Relaxed structures from a DFT study of AlAs (F-43m) with Be on 1.56% of the Al sites (3.4×10²⁰ cm⁻³); periodic array of neutral dopants, at the undoped r2SCAN lattice

They can include metastable forms, forms that only their symmetry keeps from distorting, and reference structures, such as a clean host or a free molecule. Many lattices were held, and may come from another functional.

A doped cell (63 Al, 64 As and 1 Be atoms), relaxed in r2SCAN on the undoped crystal's lattice:
128
Lattice="0 11.3574 11.3574 11.3574 0 11.3574 11.3574 11.3574 0" pbc="T T T"
Be 0 0 0
Al 2.802 2.802 0.025
Al 5.679 5.679 0.003
Al 8.556 8.556 0.025
As 1.335 1.335 1.335
As 10.022 10.022 1.335
As 4.25 4.25 1.414
As 7.107 7.107 1.414
Al 2.802 0.025 2.802
Al 0.025 2.802 2.802
Al 5.673 2.839 2.839
Al 2.839 5.673 2.839
Al 8.518 5.685 2.839
Al 5.685 8.518 2.839
Al 11.332 8.556 2.802
Al 8.556 11.332 2.802
As 4.25 1.414 4.25
As 1.414 4.25 4.25
As 9.943 7.107 4.25
As 7.107 9.943 4.25
As 12.775 9.94 4.247
As 9.94 12.775 4.247
As 7.099 4.258 4.258
As 4.258 7.099 4.258
Al 5.679 0.003 5.679
Al 2.839 2.839 5.673
Al 8.518 2.839 5.685
Al 0.003 5.679 5.679
Al 5.679 5.679 5.679
Al 11.354 5.679 5.679
Al 2.839 8.518 5.685
Al 8.518 8.518 5.673
Al 14.191 8.524 5.671
Al 5.679 11.354 5.679
Al 11.357 11.357 5.668
Al 8.524 14.191 5.671
As 7.107 1.414 7.107
As 9.943 4.25 7.107
As 4.258 4.258 7.099
As 1.414 7.107 7.107
As 7.099 7.099 7.099
As 12.779 7.098 7.098
As 4.25 9.943 7.107
As 9.939 9.939 7.097
As 15.616 9.936 7.098
As 7.098 12.779 7.098
As 12.776 12.776 7.097
As 9.936 15.616 7.098
Al 5.685 2.839 8.518
Al 2.839 5.685 8.518
Al 8.518 5.673 8.518
Al 14.191 5.671 8.524
Al 5.673 8.518 8.518
Al 11.356 8.517 8.517
Al 17.043 8.524 8.524
Al 8.517 11.356 8.517
Al 14.197 11.358 8.517
Al 5.671 14.191 8.524
Al 11.358 14.197 8.517
Al 8.524 17.043 8.524
Al 8.556 0.025 8.556
Al 11.332 2.802 8.556
Al 0.025 8.556 8.556
Al 2.802 11.332 8.556
As 7.107 4.25 9.943
As 12.775 4.247 9.94
As 4.25 7.107 9.943
As 9.939 7.097 9.939
As 15.616 7.098 9.936
As 7.097 9.939 9.939
As 12.777 9.938 9.938
As 18.468 9.94 9.94
As 4.247 12.775 9.94
As 9.938 12.777 9.938
As 15.618 12.776 9.939
As 7.098 15.616 9.936
As 12.776 15.618 9.939
As 9.94 18.468 9.94
As 10.022 1.335 10.022
As 1.335 10.022 10.022
Al 8.556 2.802 11.332
Al 2.802 8.556 11.332
Al 5.679 5.679 11.354
Al 11.357 5.668 11.357
Al 8.517 8.517 11.356
Al 14.197 8.517 11.358
Al 5.668 11.357 11.357
Al 11.357 11.357 11.357
Al 17.047 11.357 11.357
Al 8.517 14.197 11.358
Al 14.197 14.197 11.356
Al 11.357 17.047 11.357
As 9.94 4.247 12.775
As 7.098 7.098 12.779
As 12.776 7.097 12.776
As 4.247 9.94 12.775
As 9.938 9.938 12.777
As 15.618 9.939 12.776
As 7.097 12.776 12.776
As 12.777 12.777 12.777
As 18.468 12.775 12.775
As 9.939 15.618 12.776
As 15.616 15.616 12.779
As 12.775 18.468 12.775
Al 8.524 5.671 14.191
Al 5.671 8.524 14.191
Al 11.358 8.517 14.197
Al 8.517 11.358 14.197
Al 14.197 11.356 14.197
Al 11.356 14.197 14.197
Al 17.043 14.191 14.191
Al 14.191 17.043 14.191
As 9.936 7.098 15.616
As 7.098 9.936 15.616
As 12.776 9.939 15.618
As 9.939 12.776 15.618
As 15.616 12.779 15.616
As 12.779 15.616 15.616
As 18.456 15.616 15.616
As 15.616 18.456 15.616
Al 8.524 8.524 17.043
Al 11.357 11.357 17.047
Al 14.191 14.191 17.043
Al 17.036 17.036 17.036
As 9.94 9.94 18.468
As 12.775 12.775 18.468
As 15.616 15.616 18.456
As 18.456 18.456 18.456
